- W6PtAl (Pm-3, no. 200), ε_biax = +1.5% in the (001) plane: revPBE calculated bandgap energy 0.00 eV
- Ta7W (Im-3m, no. 229), ε_biax = +4.5% in the (001) plane: PBE atomic volume 18.5 Å³ per atom
- MnFeF4 (Cmmm, no. 65): PBEsol atomic volume 12.4 Å³ per atom
- CdI2-type TiTe2: r²SCAN electronic DOS in a window of about ±0.2 eV centered on the Fermi energy 0.396 states/eV per atom, mean magnitude of the group velocity on the Fermi surface 4.028 10⁵ m/s
- rock salt TiN (Fm-3m, no. 225), ε_biax = -1.5% in the (001) plane: r²SCAN calculated bandgap energy 0.00 eV [experiment: unstrained TiN (rock-salt (B1), Fm-3m): band gap 0 eV (a metal, no gap)]
- InAlO3 (R32, no. 155), +1.6% biaxial strain in (11-20), no Poisson relaxation: PBEsol elastic strain energy 6.881 meV/atom, direction-averaged in-plane stress σ_ip (positive for tension) 6.646 GPa
- C14 YOs2, ε_biax = -1.5% in the (0001) plane: r²SCAN calculated bandgap energy 0.00 eV [experiment: unstrained YOs2 (P63/mmc): band gap 0 eV (a metal, no gap)]
- fcc Pd: MEAM (force field) G_Hill 49.75 GPa, polycrystalline Young's modulus (Hill) 137.6 GPa, energy relative to hcp -19.97 meV/atom [experiment: shear modulus 43.6 GPa (fcc, 298 K, annealed), Young's modulus 124 GPa (298 K)]
- CdP2SnS6, 2D sheet: r²SCAN electron affinity (EA) 3.65 eV
- HgZnSSe (P3m1, no. 156): LDA atomic volume 23.1 Å³ per atom
- Zr3Au4 (R-3, no. 148): PBEsol electronic DOS in a window of about ±0.4 eV centered on the Fermi energy 0.920 states/eV per atom
- Ag (Fm-3m), at 1.5 GPa: LAK calculated bandgap energy 0.00 eV [experiment: Ag (Fm-3m) at ambient pressure: band gap 0 eV (a metal, no gap)]
- Pd3Ni3GeSi2 (P-6, no. 174), ε_biax = -2% in the (0001) plane: PBEsol ε_zz (z normal to the (0001) plane) 3.098 %
- RuNiTi2 (P4/mmm, no. 123): RPBE electronic DOS in a window of about ±0.2 eV centered on the Fermi energy 1.056 states/eV per atom, mean magnitude of the group velocity on the Fermi surface 2.808 10⁵ m/s
- BiFeO3 (R3m): MACE-MPA-0 (machine-learned potential) atomic volume 13.7 Å³ per atom [experiment: BiFeO3 (R3c): volume 12.46 Å³/atom (298 K, diffraction)]
- LaBiSc2O6 (P-3m1, no. 164), lattice parameters set to LaYSc2O6 values: r²SCAN harmonic average of the effective mass of holes over crystal directions 1.490 m₀